Crystal	Symmetry	Theory	Result	expt.
CeGa₆	P4/nbm, no. 125	r²SCAN	plasma frequency 3.47 eV; rms Fermi velocity 7.46 ×10⁵ m/s; resistivity times mean free path 32.8 ×10⁻¹⁶ Ω m²; lowest plasma frequency 2.09 eV; highest plasma frequency 3.99 eV; resistivity times mean free path along best axis 25.9 ×10⁻¹⁶ Ω m²	-
FeTe₂	Pa3̄, no. 205	HSE06	calculated band gap 0.00 eV	FeTe2 (Pnnm): band gap 0.35 eV (electrical transport)
CaAu8Al4	I4/mmm	r²SCAN	interband ε2 (3 eV) 7.7; interband ε2 (5 eV) 5.6	-
half-Heusler TaRuSb	-	r²SCAN	electron effective mass 0.34 m_e	-
SrCr5Se8	Cm	r²SCAN	shear modulus 29.2 GPa; Young's modulus 74.5 GPa; Poisson ratio 0.28; density 5.35 g/cm³; hydrostatic bulk modulus 53.3 GPa; universal anisotropy index 0.39	-
Li3DySb2	P-3m1	r²SCAN	mean Bader basin volume (Li) 3.8 Å³; mean Bader basin volume (Dy) 18.8 Å³; mean Bader basin volume (Sb) 48.5 Å³	-
UMnAl₂	Cmcm, no. 63	r²SCAN	absorption of a small sphere in water (400 to 700 nm) 12 μm²/μm³; absorption of a small sphere in water (700 to 1350 nm) 4.3 μm²/μm³	-
Li2Sr2Ge3	Cmcm	r²SCAN	field gradient Vzz (Li) 0.04 ×10²¹ V/m²	-
Y₂NiPdO₆	C2/m, no. 12	r²SCAN+U	Neel temperature 51 K; mean field temperature 61 K; Curie Weiss temperature -56 K; magnon bandwidth 17 meV; fastest magnon speed 10 km/s; slowest magnon speed 8.2 km/s	-
SrMnOS	Pnma, no. 62	r²SCAN	electron effective mass 0.51 m_e	-
K₂LiPO₄	C2/m, no. 12	r²SCAN + spin-orbit coupling	valence spin splitting 0.00 meV; valence spin splitting coefficient α 0.00 eV Å; conduction spin splitting 0.00 meV; conduction spin splitting coefficient α 0.00 eV Å	-
(H3O)Na3(UO2)2(SeO3)4·H2O	P-1	r²SCAN+rVV10	electrons per atom (filled shells, Se 4p) 2.1; band centre from the valence band top (filled shells, Se 4p) -4.53 eV; electrons per atom (filled shells, O 2p) 4.8; band centre from the valence band top (filled shells, O 2p) -2.58 eV	-